DFT results

PBEsol predicts that Fe8 H3 (space group Pbam, orthorhombic) has a V/N of 8 Å³/atom.

r2SCAN predicts that C1 Ir3 Ta5 (space group P63/mcm, hexagonal) has a V/N of 15 Å³/atom.

PBE gives Na8 Pb3 Pd9 (space group R-3m, rhombohedral) a calculated E_g of 0.0 eV.

PBE predicts that Co1 Ga3 Nd3 Ni2 (space group P-62m, hexagonal) has a modulus of rigidity (G) of 19.9 GPa and an E of 55 GPa.

HSE06 predicts that Au1 Cu1 In2 Se4 (space group P-42m, tetragonal) has a calculated E_g (direct) of 1.38 eV.

r2SCAN+U gives Ba3Ti2Tc2O11 (space group P2/m) a ρ_calc of 6.45 g/cm³ and an energy relative to competing phases of 42 meV per atom.

r2SCAN gives B6 Li3 V2 (space group P-6m2, hexagonal) a ΔE_f of -0.5 eV per atom.

r2SCAN predicts that Na3 Se4 Ta1 (space group I-43m, cubic) has a ΔE_f of -1.2 eV per atom.

HSE06 gives F12 Fe3 K4 (space group R-3m, rhombohedral) a calculated E_g (direct) of 2.26 eV, a ρ_calc of 3.34 g/cm³ and an energy relative to competing phases of 7 meV per atom.

r2SCAN+rVV10 gives Tl2ZrS3 (space group P21/m) a ΔE_f of -1.2 eV per atom.

r2SCAN+rVV10 gives tolbachite (CuCl2) a V/N of 21 Å³/atom. Experiment gives it a volume of 21.92 Å³/atom (diffraction).

r2SCAN predicts that Ca1 O6 Ta2 (space group Pnma, orthorhombic) has a V/N of 12 Å³/atom. When it is measured, the volume is 12.41 Å³/atom (diffraction).

r2SCAN+U+rVV10 predicts that VWCl6 (space group P2/m) has a highest magnetic moment on any atom of 1.88 μB, a saturation magnetization of 0.00 T and an energy advantage of parallel spin alignment over the best alternative arrangement of -5 meV per magnetic atom.

r2SCAN predicts that Pt3SbSe5 (space group R3) has a V/N of 22 Å³/atom.

PBEsol with Hubbard-I f levels predicts that Cu1 In3 Sm2 (space group Pmm2, orthorhombic) has a calculated energy gap within Hubbard-I (either gapless or with a 4f level as a gap edge) of 0.0 eV.

r2SCAN+rVV10 gives Ag1 Cs1 P2 S6 (space group C2, monoclinic) a V/N of 25 Å³/atom.

r2SCAN gives Cu1 K1 Mn2 P2 (space group P4/nmm, tetragonal) a net magnetization of 0.0 Bohr magnetons per atom.

PBEsol, fully quasi-harmonic gives B1 N1 Ta3 (space group Pnma, orthorhombic) a fully quasi-harmonic average linear thermal expansivity at room temperature using the PBEsol functional of 5.3 ppm/°C.

PBE predicts that Hf2SnS6 (space group P-31m) has a V/N of 27 Å³/atom.

r2SCAN+rVV10 predicts that I7 Nb6 O12 (space group C2/m, monoclinic) has a net magnetization of 0.0 Bohr magnetons per atom.

r2SCAN+rVV10 gives Sc1 Se3 Y1 (space group R3c, rhombohedral) a ΔE_f of -2.0 eV per atom.

r2SCAN+D4 predicts that Cl3 H3 N1 P1 (space group Cmc21, orthorhombic) (NSP calculation) has a V/N of 17 Å³/atom.

PBE predicts that Al2 Ca3 Ge2 (space group Immm, orthorhombic) has a net magnetization of 0.0 Bohr magnetons per atom.

HSE06 predicts that thortveitite-type Y2Si2O7 has a calculated E_g (direct) of 6.60 eV.

r2SCAN gives Au2 Mn2 Sb1 Sn1 (space group P-4m2, tetragonal) a ρ_calc of 9.51 g/cm³, an energy relative to competing phases of 1 meV per atom, a cohesive energy of 3.43 eV per atom and a D(E_F) of 0.17 per eV per atom.

PBE predicts that O9 Os2 Sr3 (space group R-3m, rhombohedral) has a net magnetization of 0.0 Bohr magnetons per atom.

r2SCAN predicts that In4 La1 Rh4 (space group I4/mmm, tetragonal) has a ΔE_f of -0.6 eV per atom.

HSE06 predicts that Ca1 F6 Pd1 (space group R-3, rhombohedral) has a V/N of 16 Å³/atom. Measurements on Ca1 F6 Pd1 (R-3) find a volume of 14.18 Å³/atom (diffraction).

r2SCAN gives Mg1 N1 Ni3 (space group Pm-3m, cubic) a net magnetization of 0.0 Bohr magnetons per atom.

r2SCAN gives K2BaBr6 (space group P4/mmm) a V/N of 34 Å³/atom.

r2SCAN+rVV10 gives TlYTe2 (space group R-3m) a ρ_calc of 6.65 g/cm³ and an energy relative to competing phases of -54 meV per atom. In experiments on TlYTe2 (R-3m), the density is 6.49 g/cm³ (α-NaFeO2 type, X-ray density).

PBE predicts that H2 Mg1 O5 P2 (space group Pm, monoclinic) has a ρ_calc of 1.25 g/cm³, an energy relative to competing phases of 23 meV per atom and a cohesive energy of 4.69 eV per atom.